Relaxed structures from a DFT study of W on Be's site in BeO (P63mc)

They can include metastable forms and reference structures, such as a clean host or a free molecule. Learned potentials proposed many of the starting structures, and made any amorphous part.

A periodic cell (Be51O52W, charge -2), relaxed in HSE06 with forces of up to 0.41 eV/Å left:
104
Lattice="6.7271 6.991 0 -2.6908 9.3213 0 4.0363 2.3303 8.741" pbc="T T T"
Be 5.673 6.502 0.14
Be -1.609 8.812 0.127
W 0.009 1.552 0.499
O 1.348 3.894 1.649
O 4.017 3.853 1.637
O 0.012 6.184 1.638
O 2.686 6.211 1.638
O 1.34 8.528 1.642
O 2.716 10.87 1.638
O 5.383 10.898 1.65
O 4.027 13.193 1.643
O 5.329 6.106 1.744
O -1.296 8.422 1.746
O 3.966 8.542 1.658
O 0.081 10.854 1.665
Be 2.69 3.075 2.168
Be 1.358 5.447 2.155
Be 4.001 5.389 2.175
Be 0.03 7.716 2.188
Be 5.285 7.69 2.18
Be 2.663 7.761 2.17
Be -1.245 10.002 2.171
Be 1.386 10.075 2.169
Be 4.044 10.086 2.174
Be 2.683 12.419 2.158
Be 5.374 12.448 2.163
Be 4.032 14.731 2.216
O 6.718 8.67 2.34
Be 6.723 10.271 2.346
O 2.672 3.092 3.82
O 4.005 5.411 3.833
O 1.352 5.455 3.81
O 2.678 7.771 3.827
O 1.372 10.08 3.813
O 4.054 10.097 3.825
O 2.688 12.421 3.808
O 5.374 12.448 3.817
O 4.033 14.754 3.846
O 0.024 7.74 3.851
O 5.298 7.721 3.889
O 8.146 7.705 3.88
O 6.715 10.236 3.95
Be 4.022 3.87 4.339
Be 2.682 6.226 4.346
Be 6.727 8.539 4.254
Be 2.699 10.855 4.343
Be 4.039 13.216 4.342
Be 1.352 3.926 4.384
Be 5.365 6.2 4.364
Be 1.346 8.538 4.372
Be 4.021 8.539 4.387
Be 0.015 10.843 4.363
Be 5.356 10.915 4.417
Be 6.731 13.201 4.367
Be 5.4 15.516 4.386
O 4.065 13.222 5.95
O 4.038 3.892 5.956
O 2.669 6.238 5.97
O 5.401 6.215 5.984
O 1.342 8.546 6.014
O 9.431 8.531 5.973
O 4.022 8.552 6.024
O 6.728 8.561 5.984
O 2.685 10.852 5.955
O 5.354 10.9 6.036
O 8.064 10.918 5.979
O 6.725 13.21 6.01
O 5.391 15.523 6.019
Be 2.716 12.419 6.436
Be 2.672 3.102 6.455
Be 4.035 5.466 6.479
Be 5.393 7.782 6.532
Be 6.723 10.106 6.535
Be 8.073 12.442 6.541
Be 4.042 14.759 6.534
Be 2.686 7.781 6.557
Be 8.073 7.781 6.571
Be 1.342 10.112 6.558
Be 4.016 10.111 6.603
Be 5.375 12.44 6.566
Be 6.726 14.766 6.559
O 4.028 5.644 8.031
O 9.243 10.061 7.975
O 2.874 12.38 7.954
O 6.731 5.436 8.174
O 8.004 7.732 8.172
O 2.665 7.802 8.199
O 5.39 7.788 8.185
O 4.076 10.073 8.197
O 6.714 10.114 8.183
O 5.411 12.442 8.202
O 8.068 12.459 8.18
O 6.726 14.766 8.201
O 8.067 17.084 8.18
Be 5.38 6.226 8.672
Be 6.75 8.547 8.697
Be 4.039 8.577 8.708
Be 5.359 10.862 8.709
Be 8.092 10.878 8.689
Be 4.001 13.203 8.7
Be 6.729 13.214 8.724
Be 9.422 13.228 8.687
Be 5.371 15.568 8.705
Be 8.062 15.576 8.725

A periodic cell (Be51O52W, charge -3, net moment 1 μB), relaxed in HSE06 with forces of up to 0.21 eV/Å left:
104
Lattice="6.7271 6.991 0 -2.6908 9.3213 0 4.0363 2.3303 8.741" pbc="T T T"
Be 1.3 3.683 0.046
Be 5.667 6.462 0.136
Be -1.662 8.832 0.157
Be -0.439 11.011 0.155
W 0.007 1.55 0.371
O 4.045 8.528 1.628
O 2.742 10.853 1.648
O 5.403 10.887 1.636
O 4.04 3.847 1.657
O 0.024 6.188 1.655
O 2.709 6.214 1.657
O 1.37 8.518 1.655
O 0.121 10.859 1.748
O 4.04 13.187 1.654
O 1.398 3.941 1.751
O 5.344 6.116 1.767
O -1.285 8.425 1.76
Be -1.299 10.056 2.077
Be 2.711 3.079 2.214
Be 4.017 5.383 2.185
Be 1.373 5.461 2.184
Be 0.041 7.725 2.189
Be 2.704 7.759 2.159
Be 1.402 10.065 2.174
Be 4.077 10.078 2.165
Be 2.7 12.405 2.163
Be 5.396 12.434 2.163
Be 4.052 14.732 2.221
Be 5.343 7.681 2.258
O 6.643 8.618 2.286
Be 6.769 10.195 2.292
O 4.014 5.402 3.847
O 1.353 5.464 3.836
O 2.697 7.768 3.822
O 1.382 10.063 3.829
O 4.067 10.078 3.819
O 2.7 12.406 3.818
O 5.39 12.432 3.816
O 2.692 3.09 3.858
O 0.03 7.742 3.857
O 5.309 7.704 3.932
O 8.122 7.718 3.896
O 6.731 10.197 3.941
O 4.044 14.741 3.853
Be 2.686 6.223 4.349
Be 6.739 8.53 4.301
Be 2.709 10.834 4.343
Be 4.057 13.201 4.349
Be 1.352 3.918 4.381
Be 4.031 3.861 4.358
Be 5.379 6.18 4.386
Be 1.357 8.529 4.373
Be 4.032 8.527 4.405
Be 0.012 10.829 4.36
Be 5.378 10.893 4.406
Be 6.733 13.202 4.379
Be 5.404 15.524 4.383
O 2.693 10.823 5.946
O 4.074 13.204 5.947
O 4.032 3.879 5.974
O 2.66 6.239 5.959
O 5.41 6.193 5.993
O 1.343 8.533 6.013
O 4.027 8.529 6.033
O 6.729 8.54 6.009
O 5.359 10.875 6.022
O 8.051 10.907 5.981
O 6.728 13.204 6.011
O 5.395 15.51 6.022
O 6.741 17.832 5.978
Be 2.732 12.393 6.415
Be 2.649 3.078 6.461
Be 4.027 5.474 6.469
Be 6.71 10.085 6.547
Be 8.068 12.435 6.539
Be 5.396 7.747 6.588
Be 2.685 7.775 6.563
Be 8.075 7.757 6.59
Be 1.347 10.095 6.558
Be 4.028 10.091 6.612
Be 5.378 12.418 6.607
Be 4.05 14.731 6.559
Be 6.725 14.75 6.566
O 2.878 12.312 7.912
O 3.97 5.717 7.987
O 9.158 10.001 7.976
O 6.751 5.428 8.173
O 8.01 7.699 8.189
O 2.656 7.816 8.2
O 5.391 7.763 8.213
O 4.102 10.041 8.189
O 6.696 10.072 8.189
O 5.485 12.372 8.182
O 8.082 12.438 8.177
O 6.731 14.744 8.206
O 8.059 17.056 8.174
Be 6.736 8.501 8.707
Be 4.066 8.56 8.715
Be 8.024 10.848 8.658
Be 5.354 10.87 8.703
Be 6.711 13.178 8.719
Be 9.404 13.26 8.675
Be 5.365 15.531 8.717
Be 8.057 15.563 8.73

A periodic cell (Be51O52W, charge -4), relaxed in HSE06 with forces of up to 0.42 eV/Å left:
104
Lattice="6.7271 6.991 0 -2.6908 9.3213 0 4.0363 2.3303 8.741" pbc="T T T"
Be 1.257 3.524 0.154
Be 5.67 6.485 0.181
Be -1.688 8.849 0.175
Be -0.469 11.018 0.19
W -0.037 1.566 0.31
O 4.045 8.543 1.611
O 5.399 10.891 1.618
O 0.027 6.196 1.659
O 2.72 6.234 1.661
O 1.371 8.521 1.658
O 2.742 10.852 1.652
O 1.361 13.153 1.668
O 4.051 13.175 1.66
O 1.474 3.993 1.786
O 5.339 6.051 1.784
O -1.292 8.426 1.764
O 0.117 10.855 1.76
Be -1.341 10.075 2.032
Be 5.426 7.65 2.086
Be 6.857 10.112 2.054
Be 2.728 3.079 2.234
Be 4.006 5.369 2.2
Be 1.387 5.487 2.197
Be 0.038 7.734 2.194
Be 2.721 7.77 2.16
Be 1.399 10.065 2.18
Be 4.091 10.078 2.164
Be 2.708 12.401 2.17
Be 5.412 12.419 2.167
Be 4.055 14.717 2.234
O 6.681 8.571 2.324
O 1.352 5.479 3.846
O 2.696 7.774 3.822
O 1.39 10.063 3.835
O 4.07 10.08 3.817
O 2.705 12.406 3.828
O 5.394 12.433 3.82
O 2.703 3.083 3.876
O 4.006 5.396 3.86
O 0.033 7.744 3.862
O 5.3 7.696 3.941
O 8.138 7.706 3.932
O 6.738 10.195 3.945
O 4.049 14.734 3.863
Be 6.728 8.54 4.19
Be 2.717 10.832 4.348
Be 1.337 3.911 4.366
Be 4.032 3.859 4.371
Be 2.684 6.23 4.35
Be 5.381 6.194 4.384
Be 1.359 8.531 4.378
Be 4.048 8.521 4.396
Be 0.01 10.823 4.371
Be 5.401 10.879 4.39
Be 4.063 13.199 4.358
Be 6.734 13.204 4.383
Be 5.404 15.527 4.396
O 4.031 3.879 5.987
O 5.414 6.194 5.996
O 2.655 6.25 5.955
O 1.338 8.538 6.019
O 4.019 8.539 6.031
O 6.728 8.544 6.014
O 2.69 10.828 5.953
O 5.354 10.878 6.02
O 8.052 10.916 5.978
O 4.072 13.203 5.957
O 6.725 13.207 6.015
O 5.39 15.504 6.037
O 6.743 17.83 5.989
Be 2.733 12.395 6.431
Be 2.634 3.074 6.461
Be 4.03 5.49 6.458
Be 6.707 10.077 6.535
Be 8.069 12.438 6.535
Be 2.687 7.786 6.563
Be 5.403 7.762 6.594
Be 8.053 7.763 6.592
Be 1.341 10.101 6.572
Be 4.028 10.094 6.613
Be 5.378 12.414 6.608
Be 4.041 14.735 6.58
Be 6.719 14.753 6.573
O 2.876 12.317 7.929
O 3.958 5.743 7.96
O 9.119 9.986 7.969
O 6.742 5.416 8.191
O 7.985 7.685 8.189
O 2.647 7.831 8.198
O 5.377 7.818 8.199
O 4.09 10.058 8.192
O 6.684 10.086 8.187
O 5.497 12.37 8.18
O 8.083 12.447 8.172
O 6.729 14.747 8.213
O 8.046 17.065 8.187
Be 6.719 8.503 8.697
Be 4.072 8.571 8.71
Be 8.005 10.85 8.655
Be 5.349 10.873 8.701
Be 6.713 13.181 8.722
Be 9.407 13.278 8.671
Be 5.346 15.528 8.725
Be 8.053 15.572 8.737

A periodic cell (Be51O52W, net moment 2 μB), relaxed in HSE06 with forces of up to 0.26 eV/Å left:
104
Lattice="6.7271 6.991 0 -2.6908 9.3213 0 4.0363 2.3303 8.741" pbc="T T T"
Be 1.432 3.977 0.025
Be 5.309 6.089 0.025
Be 0.015 6.222 0.001
Be 2.696 6.229 0.004
Be -1.32 8.533 0.012
Be 3.89 8.534 0.027
Be 1.31 8.551 0.004
Be 0.108 10.88 0.023
Be 2.74 10.879 0.011
Be 5.41 10.955 0.02
Be 1.348 13.16 0.011
Be 4.036 13.218 0.007
O 1.366 3.896 1.669
O 4.042 3.871 1.669
O 0.006 6.218 1.655
O 2.699 6.22 1.663
O 5.364 6.199 1.664
O -1.345 8.545 1.654
O 1.337 8.549 1.658
O 4.014 8.544 1.657
O 0.015 10.879 1.668
O 2.709 10.879 1.66
O 5.391 10.893 1.657
O 4.037 13.211 1.66
O 6.715 8.552 1.779
Be 2.697 3.104 2.202
Be 1.349 5.447 2.19
Be 4.029 5.425 2.205
Be -0.001 7.771 2.19
Be 2.678 7.768 2.199
Be 5.372 7.767 2.208
Be -1.352 10.1 2.189
Be 1.356 10.097 2.19
Be 4.049 10.102 2.189
Be 6.729 10.104 2.199
Be 2.697 12.43 2.2
Be 5.389 12.44 2.192
Be 4.038 14.765 2.185
O 1.348 5.447 3.832
O 0.003 7.767 3.838
O 2.689 7.77 3.84
O 8.076 7.758 3.841
O 1.354 10.093 3.83
O 4.042 10.097 3.835
O 6.722 10.111 3.846
O 5.387 12.434 3.836
O 4.04 14.761 3.826
O 2.693 3.105 3.861
O 4.035 5.425 3.861
O 5.368 7.763 3.851
O 2.688 12.431 3.858
Be -0.002 10.849 4.35
Be 1.327 3.897 4.352
Be 4.032 3.879 4.392
Be 2.687 6.222 4.366
Be 5.394 6.217 4.365
Be 1.345 8.544 4.372
Be 4.036 8.544 4.378
Be 6.728 8.547 4.361
Be 2.694 10.866 4.365
Be 5.378 10.882 4.373
Be 4.048 13.213 4.362
Be 6.732 13.21 4.372
Be 5.385 15.531 4.368
O 2.684 6.238 6.005
O 5.416 6.231 5.995
O 1.344 8.549 6.018
O 4.04 8.542 6.026
O 9.402 8.497 5.978
O 6.735 8.552 6.019
O 2.691 10.855 6.005
O 5.364 10.883 6.02
O 8.029 10.888 5.982
O 4.065 13.213 5.994
O 6.746 13.206 6.021
O 5.388 15.516 6.015
O 4.021 3.878 6.115
Be 4.047 5.558 6.532
Be 9.269 10.011 6.464
Be 2.786 12.378 6.542
Be 8.057 7.73 6.555
Be 2.685 7.79 6.561
Be 5.399 7.784 6.56
Be 1.339 10.1 6.551
Be 4.034 10.088 6.564
Be 6.691 10.103 6.553
Be 5.408 12.435 6.561
Be 8.093 12.426 6.551
Be 4.048 14.751 6.552
Be 6.737 14.754 6.557
O 4.135 5.813 8.135
O 8.979 9.825 8.082
O 3.026 12.321 8.139
O 6.747 5.423 8.207
O 8.027 7.667 8.211
O 2.672 7.819 8.21
O 5.426 7.833 8.21
O 4.037 10.069 8.208
O 6.636 10.112 8.206
O 5.473 12.436 8.213
O 8.132 12.411 8.209
O 6.748 14.749 8.212
O 8.056 17.091 8.201
W 3.853 3.825 8.395

A periodic cell (Be51O52W, charge -4, net moment 2 μB), relaxed in HSE06 with forces of up to 0.27 eV/Å left:
104
Lattice="6.7271 6.991 0 -2.6908 9.3213 0 4.0363 2.3303 8.741" pbc="T T T"
Be 1.301 3.519 0.09
Be 5.705 6.465 0.121
Be -1.647 8.839 0.135
Be -0.429 10.991 0.141
W 0.007 1.553 0.247
O 4.039 3.859 1.66
O 0.02 6.194 1.662
O 2.7 6.214 1.664
O 1.355 8.522 1.663
O 3.993 8.534 1.681
O 2.735 10.861 1.656
O 5.38 10.924 1.684
O 4.03 13.205 1.661
O 1.388 3.928 1.756
O 5.343 6.153 1.752
O -1.294 8.431 1.761
O 0.121 10.867 1.759
Be -1.364 10.099 1.919
Be 2.705 3.077 2.216
Be 4.019 5.401 2.176
Be 1.364 5.45 2.176
Be 0.028 7.736 2.192
Be 5.336 7.735 2.24
Be 2.681 7.758 2.177
O 6.659 8.584 2.243
Be 1.389 10.068 2.179
Be 4.071 10.085 2.177
Be 6.738 10.151 2.247
Be 2.695 12.414 2.162
Be 5.39 12.45 2.175
Be 4.047 14.758 2.214
O 4.017 5.407 3.846
O 1.345 5.461 3.836
O 2.686 7.763 3.839
O 1.379 10.057 3.832
O 4.061 10.081 3.832
O 2.698 12.41 3.819
O 5.388 12.441 3.827
O 4.041 14.752 3.847
O 2.692 3.096 3.865
O 0.026 7.746 3.862
O 5.311 7.72 3.931
O 6.722 10.18 3.925
O 8.106 7.731 3.961
Be 2.678 6.218 4.35
Be 6.744 8.531 4.321
Be 2.704 10.831 4.341
Be 4.058 13.214 4.343
Be 1.337 3.91 4.37
Be 4.031 3.864 4.364
Be 5.383 6.196 4.379
Be 1.351 8.526 4.384
Be 4.028 8.526 4.412
Be 0.001 10.823 4.36
Be 5.38 10.89 4.406
Be 6.729 13.207 4.383
Be 5.402 15.543 4.385
O 2.69 10.809 5.933
O 4.082 13.219 5.932
O 4.036 3.878 5.988
O 2.657 6.234 5.954
O 5.422 6.205 5.982
O 1.343 8.521 6.02
O 4.022 8.525 6.038
O 6.728 8.555 6.028
O 5.359 10.876 6.026
O 8.047 10.91 5.973
O 6.727 13.203 6.013
O 5.402 15.509 6.027
O 6.751 17.827 5.979
Be 2.76 12.379 6.402
Be 2.636 3.066 6.459
Be 4.038 5.493 6.457
Be 8.067 12.433 6.543
Be 2.689 7.764 6.586
Be 5.4 7.758 6.612
Be 8.073 7.759 6.594
Be 1.349 10.085 6.556
Be 4.028 10.089 6.622
Be 6.716 10.094 6.577
Be 5.374 12.417 6.613
Be 4.058 14.74 6.558
Be 6.724 14.747 6.572
O 2.989 12.252 7.868
O 3.991 5.772 7.954
O 9.111 9.951 7.958
O 6.782 5.418 8.16
O 7.998 7.687 8.186
O 2.656 7.799 8.219
O 5.4 7.806 8.209
O 4.111 10.029 8.196
O 6.709 10.093 8.213
O 5.506 12.367 8.184
O 8.074 12.45 8.17
O 6.736 14.743 8.21
O 8.066 17.031 8.162
Be 4.073 8.547 8.714
Be 6.735 8.512 8.702
Be 5.362 10.866 8.707
Be 8.085 10.872 8.708
Be 6.718 13.18 8.721
Be 9.425 13.19 8.721
Be 5.365 15.532 8.713
Be 8.068 15.552 8.733

A periodic cell (Be51O52W, charge -1, net moment 3 μB), relaxed in HSE06 with forces of up to 0.33 eV/Å left:
104
Lattice="6.7271 6.991 0 -2.6908 9.3213 0 4.0363 2.3303 8.741" pbc="T T T"
Be 1.38 3.922 0.028
Be 5.31 10.997 0.035
Be 1.348 13.185 0.004
Be 3.994 13.249 0.004
O -1.344 8.53 1.649
O 1.338 8.542 1.649
O 4.029 8.551 1.65
O 1.365 3.906 1.681
O 4.037 3.878 1.668
O 0.003 6.204 1.655
O 2.706 6.226 1.662
O 5.371 6.214 1.658
O 0.008 10.868 1.655
O 2.694 10.879 1.657
O 5.361 10.904 1.674
O 4.02 13.22 1.664
O 6.724 8.569 1.793
Be 2.689 3.101 2.191
Be 1.355 5.448 2.189
Be 4.035 5.433 2.199
Be 0 7.76 2.18
Be 2.692 7.773 2.182
Be 5.383 7.777 2.191
Be -1.354 10.1 2.184
Be 1.346 10.092 2.172
Be 4.04 10.098 2.185
Be 6.727 10.111 2.184
Be 2.686 12.429 2.195
Be 5.377 12.442 2.192
Be 4.029 14.771 2.184
O 2.692 3.1 3.848
O 1.349 5.447 3.834
O -0.001 7.761 3.829
O 2.691 7.768 3.833
O 5.371 7.76 3.85
O 8.077 7.753 3.839
O 1.346 10.084 3.816
O 4.042 10.087 3.831
O 2.691 12.42 3.846
O 5.385 12.432 3.834
O 4.035 14.759 3.829
O 4.037 5.422 3.856
O 6.723 10.116 3.852
Be 2.691 10.847 4.348
Be 1.337 3.892 4.362
Be 4.035 3.868 4.406
Be 2.691 6.215 4.374
Be 5.384 6.213 4.378
Be 1.342 8.537 4.363
Be 4.037 8.534 4.378
Be 6.728 8.548 4.359
Be -0.001 10.853 4.354
Be 5.379 10.876 4.373
Be 4.045 13.208 4.357
Be 6.73 13.205 4.371
Be 5.38 15.53 4.369
O 2.674 6.23 6.002
O 5.409 6.228 6.008
O 1.332 8.538 6.004
O 4.042 8.522 6.025
O 6.739 8.551 6.014
O 2.698 10.803 5.97
O 5.369 10.871 6.021
O 8.048 10.888 5.99
O 4.067 13.199 5.982
O 6.732 13.206 6.012
O 5.379 15.518 6.008
O 6.715 17.813 5.98
O 4.039 3.795 6.069
Be 9.325 10.018 6.515
Be 1.335 10.087 6.542
Be 2.794 12.326 6.494
Be 4.047 5.596 6.636
Be 8.063 7.738 6.559
Be 2.671 7.783 6.572
Be 5.408 7.777 6.577
Be 4.044 10.061 6.566
Be 6.716 10.103 6.561
Be 5.4 12.426 6.564
Be 8.083 12.431 6.556
Be 4.031 14.742 6.562
Be 6.722 14.754 6.554
O 9.06 9.88 8.088
O 3.054 12.13 8.069
O 6.781 5.444 8.193
O 3.987 6.028 8.171
O 8.047 7.695 8.209
O 5.462 7.833 8.212
O 2.604 7.885 8.211
O 4.07 10.005 8.208
O 6.667 10.123 8.204
O 5.448 12.436 8.207
O 8.065 12.456 8.199
O 6.726 14.763 8.208
O 8.044 17.105 8.192
W 4.114 3.989 8.376
Be 4.056 8.503 8.734
Be 9.362 8.5 8.74
Be 6.752 8.573 8.737
Be 2.731 10.77 8.739
Be 5.361 10.873 8.731
Be 8.024 10.878 8.731
Be 4.056 13.197 8.729
Be 6.737 13.214 8.739

A periodic cell (Be51O52W, charge +1, net moment 3 μB), relaxed in HSE06 with forces of up to 0.17 eV/Å left:
104
Lattice="6.7271 6.991 0 -2.6908 9.3213 0 4.0363 2.3303 8.741" pbc="T T T"
Be 1.433 3.975 0.022
Be 5.286 6.076 0.028
Be 0.017 6.219 0.001
Be 2.687 6.227 0.003
Be -1.296 8.49 0.012
Be 3.872 8.54 0.024
Be 1.314 8.551 0.004
Be 0.122 10.885 0.023
Be 2.736 10.884 0.008
Be 5.381 10.977 0.013
Be 1.345 13.162 0.01
Be 4.032 13.224 0.006
O 0.006 6.217 1.65
O -1.342 8.548 1.646
O 4.024 8.545 1.649
O 5.394 10.886 1.647
O 1.362 3.89 1.664
O 4.039 3.872 1.671
O 2.699 6.218 1.659
O 5.365 6.203 1.659
O 1.339 8.549 1.654
O 0.013 10.877 1.664
O 2.709 10.88 1.657
O 4.036 13.213 1.655
O 6.712 8.54 1.765
Be 2.696 3.103 2.2
Be 1.349 5.45 2.19
Be 4.024 5.425 2.202
Be 0.005 7.766 2.192
Be 2.677 7.768 2.197
Be 5.348 7.751 2.232
Be -1.324 10.085 2.215
Be 1.361 10.095 2.191
Be 4.047 10.103 2.19
Be 6.732 10.127 2.217
Be 2.698 12.429 2.194
Be 5.389 12.442 2.189
Be 4.039 14.761 2.187
O 1.347 5.445 3.831
O 0.003 7.767 3.835
O 2.691 7.77 3.836
O 8.076 7.759 3.842
O 1.353 10.094 3.83
O 4.042 10.097 3.832
O 6.723 10.108 3.844
O 5.386 12.432 3.83
O 4.042 14.762 3.824
O 2.696 3.107 3.868
O 4.036 5.42 3.869
O 5.369 7.762 3.851
O 2.683 12.434 3.865
Be 4.032 3.877 4.34
Be 1.327 3.9 4.356
Be 2.681 6.225 4.363
Be 5.399 6.215 4.365
Be 1.344 8.543 4.369
Be 4.033 8.546 4.377
Be 6.727 8.546 4.368
Be 0.002 10.849 4.355
Be 2.694 10.86 4.359
Be 5.376 10.883 4.371
Be 4.055 13.215 4.354
Be 6.731 13.21 4.368
Be 5.387 15.528 4.37
O 2.687 6.236 6.006
O 5.416 6.229 5.997
O 4.041 8.542 6.023
O 9.402 8.501 5.989
O 1.345 8.551 6.019
O 6.734 8.552 6.018
O 2.692 10.857 6.004
O 5.364 10.884 6.018
O 8.03 10.889 5.99
O 4.068 13.214 5.991
O 6.744 13.21 6.019
O 5.387 15.519 6.015
O 4.01 3.87 6.233
Be 4.057 5.575 6.505
Be 9.256 10.004 6.46
Be 1.34 10.094 6.543
Be 6.686 10.103 6.55
Be 2.814 12.374 6.502
Be 8.08 12.436 6.542
Be 4.054 14.755 6.55
Be 8.052 7.728 6.552
Be 2.684 7.795 6.553
Be 5.399 7.788 6.556
Be 4.041 10.084 6.554
Be 5.415 12.434 6.555
Be 6.736 14.758 6.554
O 4.118 5.762 8.139
O 9.01 9.856 8.107
O 2.994 12.335 8.138
O 6.74 5.42 8.208
O 8.022 7.673 8.209
O 2.672 7.824 8.206
O 5.417 7.818 8.208
O 4.04 10.071 8.203
O 6.636 10.108 8.203
O 5.466 12.437 8.211
O 8.13 12.414 8.206
O 6.746 14.757 8.212
O 8.056 17.122 8.204
W 3.904 3.823 8.474

A periodic cell (Be51O52W, charge +4), relaxed in DD-RSH-CAM with forces of up to 0.11 eV/Å left:
104
Lattice="6.7271 6.991 0 -2.6908 9.3213 0 4.0363 2.3303 8.741" pbc="T T T"
Be 0.018 6.204 0.009
Be 2.687 6.239 0.006
Be 1.324 8.531 0.01
Be 2.7 10.888 0.006
Be 1.356 13.188 0.008
Be 4.02 13.204 0.006
Be 1.498 4.028 0.065
Be 5.323 6.019 0.065
Be -1.299 8.334 0.071
Be 3.831 8.608 0.07
Be 0.2 10.916 0.066
Be 5.237 11.027 0.071
O 6.721 8.544 1.568
O 1.352 3.897 1.662
O 4.029 3.874 1.7
O 0.003 6.211 1.654
O 2.689 6.225 1.655
O 5.364 6.203 1.663
O -1.339 8.523 1.663
O 1.339 8.542 1.654
O 4.016 8.548 1.661
O 0.017 10.865 1.664
O 2.705 10.87 1.653
O 5.375 10.898 1.663
O 4.034 13.214 1.652
Be 2.672 3.089 2.188
Be 4.002 5.45 2.171
Be 1.347 5.48 2.204
Be 0.028 7.739 2.217
Be 2.652 7.769 2.212
Be 1.388 10.074 2.205
Be 4.031 10.106 2.225
Be 2.726 12.407 2.159
Be 5.381 12.47 2.211
Be 4.038 14.742 2.218
Be 5.219 7.686 2.264
Be -1.185 9.99 2.267
Be 6.718 10.289 2.267
O 1.342 5.443 3.831
O 4.035 5.436 3.848
O 0.002 7.765 3.846
O 2.687 7.769 3.84
O 5.378 7.764 3.826
O 8.08 7.76 3.827
O 1.349 10.09 3.832
O 4.038 10.094 3.842
O 6.726 10.107 3.827
O 2.694 12.425 3.849
O 5.385 12.432 3.839
O 4.042 14.76 3.835
O 2.69 3.104 3.85
Be 4.042 3.881 3.943
Be 2.657 6.236 4.347
Be 2.691 10.836 4.344
Be 4.069 13.22 4.344
Be 1.323 3.915 4.354
Be 5.416 6.219 4.353
Be 1.341 8.536 4.379
Be 4.023 8.549 4.386
Be 6.728 8.548 4.366
Be 0.013 10.839 4.354
Be 5.364 10.885 4.385
Be 6.725 13.212 4.38
Be 5.392 15.517 4.387
O 2.683 6.222 6.004
O 5.394 6.217 6.003
O 4.038 8.539 6.024
O 6.732 8.548 6.011
O 9.414 8.532 6.003
O 1.341 8.551 6.03
O 2.687 10.862 6.003
O 5.375 10.877 6.024
O 8.062 10.884 6.001
O 4.047 13.21 6.005
O 6.734 13.206 6.031
O 5.378 15.529 6.03
Be 2.601 3.057 6.308
Be 4.035 5.537 6.303
Be 2.775 12.378 6.289
O 4.034 3.882 6.402
Be 8.05 7.746 6.544
Be 2.683 7.796 6.547
Be 5.39 7.793 6.542
Be 1.342 10.081 6.535
Be 4.051 10.079 6.546
Be 6.7 10.094 6.543
Be 5.41 12.42 6.547
Be 8.061 12.442 6.535
Be 4.053 14.76 6.535
Be 6.729 14.758 6.553
O 6.716 5.417 8.232
O 4.043 5.632 8.238
O 8.049 7.729 8.219
O 2.672 7.804 8.213
O 5.405 7.791 8.206
O 9.249 10 8.234
O 4.043 10.067 8.207
O 6.695 10.104 8.206
O 2.857 12.334 8.243
O 5.424 12.425 8.214
O 8.101 12.422 8.223
O 6.724 14.76 8.226
O 8.062 17.115 8.225
W 4.035 3.883 8.512

A periodic cell (Be51O52W, charge +3, net moment 1 μB), relaxed in DD-RSH-CAM with forces of up to 0.16 eV/Å left:
104
Lattice="6.7271 6.991 0 -2.6908 9.3213 0 4.0363 2.3303 8.741" pbc="T T T"
Be 0.014 6.215 0.011
Be 2.692 6.239 0.005
Be 1.329 8.532 0.01
Be 0.159 10.881 0.047
Be 2.703 10.881 0.006
Be 1.351 13.182 0.009
Be 4.017 13.22 0.005
Be 1.485 4.034 0.067
Be 5.323 6.063 0.05
Be -1.301 8.39 0.053
Be 3.874 8.574 0.053
Be 5.253 11.037 0.074
O 6.724 8.536 1.648
O 2.701 10.869 1.648
O 1.355 3.897 1.666
O 4.031 3.875 1.684
O 0.003 6.213 1.656
O 2.692 6.223 1.655
O 5.371 6.207 1.661
O -1.344 8.533 1.658
O 1.341 8.542 1.653
O 4.028 8.547 1.654
O 0.005 10.865 1.653
O 5.374 10.895 1.669
O 4.034 13.212 1.651
Be 2.676 3.089 2.18
Be 1.345 5.47 2.204
Be 4.017 5.453 2.168
Be 5.311 7.738 2.234
Be 0.014 7.755 2.209
Be 2.669 7.77 2.204
Be -1.283 10.049 2.235
Be 1.367 10.078 2.198
Be 4.03 10.102 2.217
Be 2.721 12.409 2.158
Be 5.383 12.46 2.212
Be 4.039 14.748 2.205
Be 6.721 10.2 2.252
O 2.693 3.102 3.84
O 1.343 5.442 3.834
O 0.001 7.765 3.845
O 2.689 7.768 3.836
O 5.38 7.764 3.832
O 8.077 7.761 3.834
O 1.347 10.092 3.831
O 4.037 10.094 3.841
O 6.728 10.105 3.838
O 2.692 12.424 3.836
O 5.382 12.432 3.842
O 4.041 14.758 3.834
O 4.035 5.428 3.854
Be 4.041 3.871 4.004
Be 2.658 6.235 4.342
Be 5.416 6.223 4.345
Be 1.331 3.904 4.359
Be 1.34 8.54 4.372
Be 4.03 8.544 4.377
Be 6.73 8.545 4.37
Be 0.007 10.844 4.356
Be 2.689 10.846 4.352
Be 5.369 10.881 4.38
Be 4.057 13.213 4.352
Be 6.724 13.21 4.375
Be 5.39 15.524 4.377
O 2.683 6.225 6
O 5.396 6.218 6
O 1.34 8.548 6.025
O 4.038 8.536 6.024
O 6.731 8.545 6.016
O 9.409 8.524 6.003
O 2.691 10.856 6.003
O 5.375 10.874 6.024
O 8.06 10.879 6.005
O 4.051 13.202 6.007
O 6.739 13.204 6.029
O 5.376 15.522 6.029
Be 4.037 5.529 6.281
O 4.033 3.886 6.388
Be 9.302 10.026 6.428
Be 2.806 12.354 6.435
Be 8.052 7.739 6.546
Be 2.681 7.797 6.548
Be 5.39 7.792 6.545
Be 1.341 10.082 6.538
Be 4.049 10.075 6.547
Be 6.7 10.094 6.543
Be 5.414 12.42 6.545
Be 8.068 12.435 6.536
Be 4.05 14.752 6.537
Be 6.729 14.755 6.554
O 6.702 5.41 8.226
O 8.047 7.72 8.218
O 2.664 7.819 8.211
O 5.411 7.804 8.208
O 9.23 9.964 8.184
O 4.046 10.068 8.207
O 6.695 10.105 8.205
O 2.873 12.301 8.181
O 5.43 12.423 8.209
O 8.119 12.417 8.219
O 6.724 14.755 8.222
O 8.059 17.111 8.217
O 4.044 5.716 8.261
W 4.026 3.962 8.464
